DFT results

As measured, Ga2S3 (Cc) has a band gap of 3.2 eV.
Task: estimate the DD-r²SCANH result for monoclinic gallium sesquisulfide.
Answer: calculated widest gap near the Fermi level 3.408 eV and calculated gap between filled and empty levels 3.408 eV

Task: estimate the DFT (LDA) result for a neutral As vacancy (next to 2 Ga and 2 In) in In2GaAl2As5 in I-4m2 (50-atom cell).
Answer: calculated widest gap near the Fermi level 0.763 eV and calculated gap between filled and empty levels 0.000 eV

Q: What does r²SCAN0 give for a neutral vacant zinc site (Va_Zn) in magnesium zinc oxide Mg2ZnO3 in P-3m1 (simulation box of 24 atoms)?
A: The calculated widest gap near the Fermi level is 4.957 eV, the calculated gap between filled and empty levels is 0.000 eV, the net spin moment of the cell is 2 μB and the largest spin moment on one atom is 0.260 μB.

Task: estimate the HSE06@PBE result for a neutral O vacancy (5-fold site) in Li3BiO4 in P2/c (32-atom cell).
Answer: calculated widest gap near the Fermi level 1.711 eV and calculated gap between filled and empty levels 1.711 eV

Task: estimate the r²SCAN-L result for As5 Ga6 P1 in P-4m2.
Answer: calculated widest gap near the Fermi level 0.972 eV and calculated gap between filled and empty levels 0.972 eV

Q: What does hybrid DFT (HSE06) give for a tin-on-silicon substitution (Sn_Si) in F1 Li1 O4 Si1 Sr2 in P2_1/m (1-in-4 replacement)?
A: The calculated widest gap near the Fermi level is 5.011 eV and the calculated gap between filled and empty levels is 5.011 eV.

Task: estimate the r²SCANh result for Ga substituting for Zn in Zn2Si3O8 in C2/m (1 in 6).
Answer: calculated widest gap near the Fermi level 3.131 eV, calculated gap between filled and empty levels 1.060 eV, net spin moment of the cell 1 μB and largest spin moment on one atom 0.157 μB

Q: What does hybrid DFT (HSE06) give for a sulfur-on-oxygen substitution (S_O) in calcium tungsten oxide in C2/c (1-in-16 replacement)?
A: The calculated widest gap near the Fermi level is 4.030 eV and the calculated gap between filled and empty levels is 4.030 eV.

Q: What does r²SCANh give for a neutral vacant aluminum site (Va_Al) (site 5 of 6) in Al6 As6 Ga1 Sb1 in R3m (simulation box of 42 atoms)?
A: The calculated widest gap near the Fermi level is 0.407 eV, the calculated gap between filled and empty levels is 0.000 eV, the net spin moment of the cell is 1 μB and the largest spin moment on one atom is 0.330 μB.

Task: estimate the hybrid DFT (HSE06) result for In substituting for Ca (site 3 of 3) in Ca5ZnO6 in C2/m (1 in 20).
Answer: calculated widest gap near the Fermi level 4.207 eV and calculated gap between filled and empty levels 0.000 eV

Task: estimate the DFT-PBEsol result for Ag1 Al3 As2 Te2 in P-4m2.
Answer: calculated widest gap near the Fermi level 0.794 eV and calculated gap between filled and empty levels 0.794 eV

Task: estimate the PBE0 result for ordered In0.5Ga0.5P0.75As0.25 in Fmm2.
Answer: calculated widest gap near the Fermi level 2.069 eV and calculated gap between filled and empty levels 2.069 eV

Task: estimate the MS1 result for a neutral O vacancy (site 3 of 3) in V2AgO6 in P-1 (36-atom cell).
Answer: calculated widest gap near the Fermi level 0.892 eV and calculated gap between filled and empty levels 0.000 eV

Task: estimate the revPBE0 result for Al3 N2 P1 in Cm.
Answer: calculated widest gap near the Fermi level 1.714 eV and calculated gap between filled and empty levels 1.714 eV

Task: estimate the DSH result for a gallium-on-indium substitution (Ga_In) (site 3 of 8) in ordered InTe0.25Se0.375S0.375 in Pm (1-in-16 replacement).
Answer: calculated widest gap near the Fermi level 1.619 eV and calculated gap between filled and empty levels 1.619 eV

Task: estimate the r²SCAN+rVV10 result for neutral interstitial oxygen (O_i) in Cd1 O6 Te1 Ti1 in P312 (simulation box of 27 atoms).
Answer: calculated widest gap near the Fermi level 2.319 eV and calculated gap between filled and empty levels 2.319 eV

Q: What does hybrid DFT (HSE06) give for ordered In0.5Al0.5As0.75Sb0.25 in P3m1?
A: The calculated widest gap near the Fermi level is 0.878 eV and the calculated gap between filled and empty levels is 0.878 eV.

Q: What does hybrid DFT (HSE06) give for a neutral vacant aluminum site (Va_Al) (site 1 of 3) in indium gallium aluminum arsenide In2GaAl3As6 in P3m1 (simulation box of 36 atoms)?
A: The calculated widest gap near the Fermi level is 0.345 eV, the calculated gap between filled and empty levels is 0.000 eV and the largest spin moment on one atom is 0.090 μB.

Q: What does DFT-PBEsol give for an oxygen-on-hydrogen substitution (O_H) (site 1 of 2) in cesium magnesium hydride CsMgH3 in R-3m (11.1% O doping)?
A: The calculated widest gap near the Fermi level is 2.970 eV and the calculated gap between filled and empty levels is 0.000 eV.

Q: What does HISS give for In1 Si1 Te3 in P-31m?
A: The calculated widest gap near the Fermi level is 1.265 eV and the calculated gap between filled and empty levels is 1.265 eV.

Q: What does DFT-PBEsol give for a neutral selenium-on-tellurium antisite defect (Se_Te) (site 2 of 4) in Cd6 Se3 Te4 Zn1 in P1 (simulation box of 28 atoms)?
A: The calculated widest gap near the Fermi level is 0.422 eV and the calculated gap between filled and empty levels is 0.422 eV.

Task: estimate the MS2 result for ordered AlP0.25As0.75 in Pm.
Answer: calculated widest gap near the Fermi level 2.042 eV and calculated gap between filled and empty levels 2.042 eV

Task: estimate the hybrid DFT (HSE06) result for an indium-on-zinc substitution (In_Zn) in rubidium lithium zinc oxide RbLiZnO2 in C2/m (1-in-6 replacement).
Answer: calculated widest gap near the Fermi level 2.808 eV and calculated gap between filled and empty levels 0.000 eV

Task: estimate the r²SCAN+rVV10 result for the sodium lithium scandium chloride Na2LiScCl6 in R3.
Answer: calculated widest gap near the Fermi level 4.461 eV and calculated gap between filled and empty levels 4.461 eV

Measurements on Mg2PN3 (Cmc21) find a band gap of 5.3 eV (powder, N K-edge X-ray emission and absorption spectroscopy).
Q: What does hybrid DFT (HSE06) give for Mg2PN3 in Cmc21?
A: The calculated widest gap near the Fermi level is 5.094 eV and the calculated gap between filled and empty levels is 5.094 eV.

Measurements on undoped HfS3 (ZrSe3 type, P21/m) find an optical gap of 1.95 eV (diffuse reflectance spectroscopy).
Task: estimate the hybrid DFT (HSE06) result for a nickel-on-sulfur substitution (Ni_S) (site 3 of 3) in hafnium trisulfide in P2_1/m (4.17% Ni doping).
Answer: calculated widest gap near the Fermi level 1.836 eV and calculated gap between filled and empty levels 1.836 eV

Q: What does hybrid DFT (HSE06) give for ordered Hg0.25Zn0.75Se0.75Te0.25 in P3m1?
A: The calculated widest gap near the Fermi level is 0.228 eV and the calculated gap between filled and empty levels is 0.228 eV.

Q: What does BEEF-vdW give for a vanadium-on-chromium substitution in rubidium sodium chromium chloride Rb2NaCrCl6 in Fm-3m (1-in-4 replacement)?
A: The calculated widest gap near the Fermi level is 0.909 eV and the calculated gap between filled and empty levels is 0.000 eV.

Q: What does hybrid DFT (HSE06) give for V substituting for Sn in a sheet of Hf2SnSe6 (1 in 4)?
A: The calculated widest gap near the Fermi level is 0.901 eV, the calculated gap between filled and empty levels is 0.901 eV, the net spin moment of the cell is 1 μB and the largest spin moment on one atom is 1.148 μB.

Task: estimate the r²SCAN+rVV10 result for an antimony-on-phosphorus substitution (Sb_P) (site 4 of 5) in As1 Ga1 In5 P5 in P3m1 (1-in-20 replacement).
Answer: calculated widest gap near the Fermi level 0.389 eV and calculated gap between filled and empty levels 0.389 eV

Task: estimate the HISS result for a sheet of RhBr3.
Answer: calculated widest gap near the Fermi level 3.642 eV and calculated gap between filled and empty levels 3.642 eV

Task: estimate the DD-r²SCANH result for a magnesium-on-arsenic substitution (Mg_As) in As1 F1 O1 in P2_1/c (1-in-8 replacement) (remark: doubtful).
Answer: calculated widest gap near the Fermi level 4.303 eV